{"compound": "wurtzite CdS", "space_group": "P63mc", "system": "+2.4% uniaxial strain along [0001]", "observed": "unstrained CdS (P63mc): band gap 2.42 eV (bulk)", "method": "mBJ", "theoretical direct band gap [eV]": 2.658}
{"compound": "Nb3 O8 W1", "space_group": "Cmmm", "system": "at 6 GPa", "method": "GGA-PBEsol", "cell volume per atom [Å3/atom]": 11.2}
{"compound": "Cd5 Hg1 S2 Se4", "space_group": "P3m1", "method": "PET-OMat-S (machine-learned potential)", "isotropic shear modulus μ (Hill approximation) [GPa]": 15.45, "Hill Young's modulus EH [GPa]": 41.71, "elastic stiffness c11 [GPa]": 67.66, "elastic stiffness c12 [GPa]": 38.40, "elastic stiffness c13 [GPa]": 32.54, "elastic stiffness c33 [GPa]": 75.56}
{"compound": "Ag1 B1 Si1", "space_group": "P6_3/mmc", "method": "DFT-LDA", "enthalpy of formation [eV/atom]": 0.41}
{"compound": "TiGeSi2O8", "space_group": "P3m1", "system": "at 15 GPa", "method": "rSCAN", "cell volume per atom [Å3/atom]": 17.6}
{"compound": "Bi1 Nb2 O10 Ta1", "space_group": "P-4", "method": "PET-OMat-S+D3(BJ) (machine-learned potential)", "compression modulus [GPa]": 44}
{"compound": "NbCrZn4", "space_group": "P63/mmc", "method": "GGA-PBE", "length of lattice vector a [Å]": 5.013, "c-axis lattice parameter [Å]": 16.29}
{"compound": "Ca1 Hf2 O6 Sn1", "space_group": "Amm2", "method": "GGA-PBE", "me* [m_e]": 0.86}
{"compound": "As1 K3", "space_group": "Fm-3m", "observed": "As1 K3 (P63/mmc): volume 36.99 Å³/atom (diffraction)", "method": "PET-OMat-S (machine-learned potential)", "cell volume per atom [Å3/atom]": 34.4}
{"compound": "zinc-blende HgSe", "space_group": "F-43m", "observed": "highest zone-centre phonon 132 cm⁻¹ (far-infrared reflectivity)", "method": "DFT-LDA", "remark": "without LO-TO splitting", "ω_max(Γ) [cm^-1]": 137}
{"compound": "Ba2 Li1 O4 Sc1", "space_group": "P4/mmm", "system": "ε_biax = +1% in the (001) plane", "method": "rigid-ion Morse (force field)", "cell volume per atom [Å3/atom]": 18.3}
{"compound": "In1 N7 Sc6", "space_group": "R-3m", "method": "MACE-MPA-0 (machine-learned potential)", "elastic stiffness c44 [GPa]": 120.3, "Hill-averaged Poisson ratio": 0.204, "isotropic aggregate VP [km s⁻¹]": 8.673, "shear sound speed (polycrystalline) [km s⁻¹]": 5.286, "Debye temperature from elastic constants [K]": 765.1}
{"compound": "YPtBi", "space_group": "F-43m", "system": "+2% uniaxial strain along [111]", "method": "HSEsol", "theoretical band gap [eV]": 0.00}
{"compound": "VW2CN2", "space_group": "P3m1", "system": "at 2 GPa", "method": "r²SCAN", "cell volume per atom [Å3/atom]": 11.6}
{"compound": "B1 In1 N2", "space_group": "P3m1", "system": "at 6 GPa", "method": "GGA-PBE", "length of lattice vector a [Å]": 3.029, "c-axis lattice parameter [Å]": 5.188, "density ρ [g/cm^3]": 6.188, "average nearest-neighbor distance ⟨dNN⟩ [Å]": 1.698}
{"compound": "VSnSe4", "space_group": "P3m1", "method": "PBE+D3(BJ)", "length of lattice vector a [Å]": 3.643, "c-axis lattice parameter [Å]": 11.81, "density ρ [g/cm^3]": 5.942, "average nearest-neighbor distance ⟨dNN⟩ [Å]": 2.610}
{"compound": "Ga2 N3 Y1", "space_group": "P2_1/m", "method": "GGA-PBE", "cell volume per atom [Å3/atom]": 13.5}
{"compound": "Sr2CrFeO5", "space_group": "Fmm2", "method": "r²SCAN", "highest spin moment of any atom [Bohr magnetons]": 3.970}
{"compound": "B2 In1 N2 P1", "space_group": "P3m1", "method": "DFT-LDA", "remark": "doubtful: it includes the strain energy of another functional's geometry", "enthalpy of formation [eV/atom]": -0.63}
{"compound": "In1 S1", "space_group": "P6_3mc", "method": "GGA-PBEsol", "remark": "doubtful", "electronic density of states at the Fermi level N(EF) [states/eV per atom]": 0.350}
{"compound": "Y2Li2MgSn", "space_group": "P-6m2", "method": "GGA-PBEsol", "density of states within about 0.2 eV of the Fermi energy [states/eV per atom]": 0.926}
{"compound": "Au3 In1", "space_group": "Pm-3m", "method": "PBE+SOC", "density of states within about 0.2 eV of the Fermi energy [states/eV per atom]": 0.325, "avg. Fermi velocity vF [10⁵ m/s]": 11.39}
{"compound": "2H-LiNbS2", "system": "uniaxial [11-20] strain of -3.6%, laterally clamped", "method": "GGA-PBEsol", "remark": "without LO-TO splitting", "ω_max(Γ) [cm^-1]": 489}
{"compound": "Hf1 N2 Ti1", "space_group": "Cm", "method": "r²SCAN", "density ρ [g/cm^3]": 9.932, "average nearest-neighbor distance ⟨dNN⟩ [Å]": 2.156, "length of lattice vector a [Å]": 10.31, "cell parameter along the b axis [Å]": 3.115, "c-axis lattice parameter [Å]": 8.780, "lattice parameter β (conventional cell) [degrees]": 115.2}